Computed values

- PtSeS (#164): PBE+D3(BJ) incompressibility 66 GPa
- CuAlTi2O6 (R3), +1.2% biaxial strain in the (0001) plane: r2SCAN strain energy E_s 4.017 meV atom⁻¹, average of the two in-plane principal stresses (tension taken as positive) 5.432 GPa
- ordered Mg0.25Zn0.375Cd0.375O (#6): PBEsol E_f -1.6 eV per atom
- HfSSe, sheet, on the lattice of PtSSe: LDA average nearest-neighbor distance 2.536 Å, vertical distance between the top and bottom atoms 3.213 Å, mean Hf-site bond distance (CN = 6) 2.566 Å
- ordered Mg0.5Zn0.5SnO2 (#129), under 4 GPa pressure: HSEsol theoretical bandgap energy 1.6 eV
- CoNiGe4 (R-3m): SevenNet-l3i5 (machine-learned potential) incompressibility 112 GPa
- MgZn6O7 (R3m), +1% biaxial strain in the (0001) plane: PBEsol+D3(BJ) orientationally averaged effective hole mass (harmonic average) 0.572 m_e
- ordered Hg0.25Zn0.75Se0.25S0.25Te0.5 (#8): Stillinger-Weber (force field) volume 26 Å3/atom
- dinickel silicide (Ni2Si) (#189): WC volume 11 Å3/atom [observed: Ni2Si (P63/mmc): volume = 10.51 Å³/atom (diffraction)]
- Gd2Y6Rh5B12 (C2/m): PBE+U theoretical band gap on the k-point mesh, which may exceed the true gap (0 if below 0.1 eV) 0.00 eV
- In6N5P (P3m1): PBE (remark: doubtful: it includes the strain energy of another functional's geometry) E_f 0.2 eV per atom
- L12 FeNi3 (#221), under 2.5 GPa pressure: MACE-MPA-0 (machine-learned potential) (remark: without LO-TO splitting) top zone-centre optical mode 276 cm-1
- VTaO5 (#107), under 4 GPa pressure: LAK theoretical E_g (direct) 0.635 eV
- germanium(IV) sulfide (GeS2), sheet: PBE+SOC theoretical E_g (direct) 1.605 eV
- Al3YN4 (#65): PBE (remark: without LO-TO splitting) top zone-centre optical mode 724 cm-1
- rock-salt niobium mononitride: RPBE volume 11 Å3/atom [observed: volume = 10.50 Å³/atom (diffraction)]
- tungsten disulphide (WS2) (#194), biaxial ε_∥ = +1.2%, (0001) plane: LDA theoretical E_g (direct) 1.649 eV [observed: WS2 (P63/mmc): smallest direct gap = 1.97 eV (roughly, as the A exciton's energy, at an unstated temperature, by spectroscopic ellipsometry, on exfoliated multilayer flakes)]
- rock-salt yttrium monoselenide (#225), under 4 GPa pressure: PW91 near-Fermi-level density of states (DOS, window half-width ≈ 0.2 eV) 0.492 states/eV per atom, avg. Fermi velocity v_F 8.539 10⁵ m/s
- MgZn2SeTe2 (Cm): HSE06@PBE theoretical E_g (direct) 1.761 eV
- ruthenium monosilicide (RuSi) (#198), at the lattice parameters of CoSi: PET-MAD-S 1.6 (machine-learned potential) modulus of rigidity (Hill average) 189.2 GPa, VRH Young's modulus 500.2 GPa, elastic stiffness coefficient c11 713.6 GPa, elastic stiffness coefficient c12 344.9 GPa, elastic stiffness coefficient c44 192.5 GPa, Poisson's ratio (Hill) 0.322
- AlRu2Cr (#225), at the lattice parameters of CrFe2Al: PBEsol near-Fermi-level density of states (DOS, window half-width ≈ 0.2 eV) 0.600 states/eV per atom, avg. Fermi velocity v_F 2.751 10⁵ m/s, spin polarisation of the electronic states near the Fermi level 63.00 %, highest spin magnetic moment among all atomic sites 0.746 Bohr magnetons
- aluminium tantalate (AlTaO4) (#1): PBE crystallographic density D_x 5.856 g cm⁻³, average nearest-neighbor distance 1.834 Å, cell parameter a 6.625 Å, lattice parameter b 6.633 Å, unit-cell parameter c 7.845 Å [observed: AlTaO4 (alumotantite, Pbcn): density = 7.47 g/cm³]
- Ge2BiSb3Se8 (#8): SevenNet-0 (machine-learned potential) (remark: doubtful: it includes the strain energy of another functional's geometry) E_f -0.1 eV per atom
- sodium metaaluminate (NaAlO2) (#160), under 4.5 GPa pressure: PBE cell parameter a 2.874 Å, unit-cell parameter c 17.21 Å, crystallographic density D_x 3.317 g cm⁻³, average nearest-neighbor distance 1.980 Å [observed: NaAlO2 (β, Pna21) at ambient pressure: density = 2.693 g/cm³]
- GaTlSeTe, sheet: PBE (remark: doubtful) conduction band minimum below the vacuum level 4.1 eV
- Pt3Fe (#123), under 6 GPa pressure: PW91 near-Fermi-level density of states (DOS, window half-width ≈ 0.4 eV) 0.980 states/eV per atom, highest spin magnetic moment among all atomic sites 3.121 Bohr magnetons [observed: Pt3Fe (phase not stated) at ambient pressure: ordered moment = 3.3 μB (for Fe)]
- NbHf2TiS8 (#35): MACE-MPA-0 (machine-learned potential) incompressibility 84 GPa
- Fe5Gd (#191): PBEsol volume 14 Å3/atom [observed: volume = 14.36 Å³/atom (diffraction)]
- ordered Si0.5Ge0.25Sn0.25 (#156), under 4 GPa pressure: r2SCAN (remark: without LO-TO splitting) top zone-centre optical mode 484 cm-1
- NbTaO5 (#6), under uniaxial strain of -0.75% in the [100] direction: GW (G₀W₀@PBE) theoretical bandgap energy 2.9 eV
- Ga2PAs (Pmn21): LDA E_f -0.4 eV per atom
- InGeSbTe4 (#119), under 6 GPa pressure: PBE near-Fermi-level density of states (DOS, window half-width ≈ 0.2 eV) 0.346 states/eV per atom